DFT results

| formula | space group | system | method | remark | theoretical band gap [eV] | measured |
|---|---|---|---|---|---|---|
| KH2MnPO5 | Pmn21 | (100) surface, 11.3 Å film | PBEsol+DMFT | not the ground state | 4.9 | - |
| LaCoGe₃ | I4mm | (1 0 0) surface plane, 6.5 Å thick film | PBEsol+DMFT | - | 0.0 | bulk LaCoGe3 (I4mm): band gap 0 eV (a metal, no gap) |
| PdAu3In3Sn3 | P3m1 | (11-20) surface, 6.7 Å film | HISS | - | 0.0 | - |
| CaTiF₆ | - | film with its surfaces parallel to the (001) planes, ≈8 Å thick, F → Cl substitution at the outermost F sites | HSE06 | - | 4.8 | - |